Simulation summary

crystal & symmetry & system & method & remark & result & lab value \\
\hline
Mn$_{3}$Co$_{4}$Ga & P4/mmm & - & r²SCAN & doubtful & D(E) averaged from about 0.2 eV below to about 0.2 eV above E$_{F}$ 0.848 states/eV per atom; spin polarization P close to the Fermi level 42.88 % & - \\
Cu$_{3}$AuLi$_{6}$ & C2 & - & r²SCAN & - & atomic volume 13.7 Å3/atom & - \\
Ge7C & Pmm2 & - & PET-OMat-S (machine-learned potential) & - & ΔE$_{f}$ 0.26 eV per atom & - \\
As$_{2}$Se$_{3}$ & C2/m & under 3 GPa & DFT-LDA & doubtful & effective mass of electrons 0.11 m_0 & As2Se3 (phase not stated) at ambient pressure: electron mass = 0.36 m_e \\
MgPbZn$_{4}$Te$_{6}$ & P3m1 & - & r²SCAN & - & effective mass of electrons 0.75 m_0 & - \\
MgSnZnSe$_{3}$ & P3m1 & - & r²SCAN & - & ΔE$_{f}$ -0.76 eV per atom & - \\
ordered MgSn$_{0.5}$Si$_{0.5}$N$_{2}$ & I$\bar{4}$2m & under 3 GPa & optB88-vdW & - & harmonic average of the effective mass of holes over crystal directions 1.401 m_0 & - \\
W$_{2}$MoSiC$_{4}$ & P3m1 & -3% (0001) biaxial strain, out-of-plane dimension fixed & PET-OMat-S (machine-learned potential) & - & E$_{strain}$ 32.38 meV atom⁻¹; mean biaxial stress (tension positive) -15.14 GPa & - \\
TaMoCo$_{5}$Pt & Amm2 & - & HSE & - & computed E$_{gap}$ 0.00 eV & - \\
CO$_{2}$ & P4$_{2}$/mnm & under 1.5 GPa & PBEsol+D3 & - & atomic volume 12.3 Å3/atom & CO2 (Pa-3) at ambient pressure: volume = 14.82 Å³/atom (150 K, diffraction) \\
IrSeBr & Pmmn & under 3 GPa & rVV10 & - & atomic volume 22.5 Å3/atom & - \\
ordered Hf$_{0.5}$Zr$_{1.5}$NiGeSi & Cm & - & GGA-PBEsol & - & computed E$_{gap}$ 0.00 eV & - \\